- wurtzite CdTe in P63mc: PET-OMat-S (machine-learned potential) average volume per atom 36.4 Å³ per atom [measured: CdTe (F-43m): volume 34.01 Å³/atom (diffraction)]
- orthorhombic Na5Ba3Cs4 in Amm2: PBEsol average volume per atom 57.1 Å³ per atom
- tetragonal Al in I4/mmm: AM05 average volume per atom 15.9 Å³ per atom [measured: Al (Fm-3m): volume 16.41 Å³/atom (diffraction)]
- orthorhombic ZrGeO4 in F222: MACE-MPA-0 (machine-learned potential) average volume per atom 13.0 Å³ per atom [measured: ZrGeO4 (I41/a): volume 10.41 Å³/atom (diffraction)]
- tetragonal BiIn in P4/nmm: CHGNet 0.3.0 (machine-learned potential) (remark: doubtful: it relaxed to a cell whose proportions differ from the given one's by over 8%) average volume per atom 30.9 Å³ per atom [measured: volume 29.88 Å³/atom (diffraction)]
- orthorhombic Ni3Pd2IrSi3 in Amm2: PBEsol average volume per atom 12.3 Å³ per atom
- rhombohedral AlInO3 in R32: SevenNet-l3i5+D3(BJ) (machine-learned potential) average volume per atom 10.7 Å³ per atom
- cubic In in Im-3m: LDA average volume per atom 24.9 Å³ per atom [measured: In (I4/mmm): volume 25.49 Å³/atom (diffraction)]
- rhombohedral ordered Cd0.2Zn0.8Se in R3m: PBEsol average volume per atom 23.5 Å³ per atom
- monoclinic BiSbS3 in C2/m: LDA average volume per atom 23.2 Å³ per atom
- monoclinic ordered PtS0.75Se0.75Te0.5 in Pm: PBEsol average volume per atom 20.5 Å³ per atom
- rock-salt TaC: LDA average volume per atom 10.8 Å³ per atom [measured: volume 11.04 Å³/atom (diffraction)]
- InAg3O2 in R-3m: PBE average volume per atom 20.1 Å³ per atom
- R8 Ge in R-3: GFN1-xTB (tight binding) average volume per atom 22.4 Å³ per atom [measured: Ge (Fd-3m): volume 22.63 Å³/atom (298 K, diffraction)]
- orthorhombic Zn in Cmcm: PBEsol average volume per atom 14.3 Å³ per atom [measured: Zn (P63/mmc): volume 15.21 Å³/atom (diffraction)]
- cubic ordered AlSb0.25As0.75 in P-43m: PBEsol average volume per atom 24.4 Å³ per atom
- tetragonal perovskite TiPbO3: MACE-MPA-0 (machine-learned potential) average volume per atom 14.4 Å³ per atom [measured: volume 12.66 Å³/atom (90 K, diffraction)]
- monoclinic ordered In2.5Al0.5N2P in Cm: PBE average volume per atom 17.9 Å³ per atom
- MgPd2PtN3F3 in Pm: PBE average volume per atom 13.6 Å³ per atom
- trigonal WSeTe in P-3m1: PET-OMat-S+D3(BJ) (machine-learned potential) average volume per atom 22.2 Å³ per atom
- wurtzite CdS in P63mc: PBEsol average volume per atom 24.8 Å³ per atom [measured: volume 25.12 Å³/atom (diffraction)]
- WZ InP: GFN1-xTB (tight binding) average volume per atom 26.7 Å³ per atom [measured: InP (F-43m): volume 25.03 Å³/atom (diffraction)]
- Te2GeO6 in P21/c: PBEsol average volume per atom 14.7 Å³ per atom [measured: volume 14.81 Å³/atom (293 K, diffraction)]
- monoclinic BiSbSTe2 in Cm: SevenNet-l3i5+D3(BJ) (machine-learned potential) average volume per atom 29.4 Å³ per atom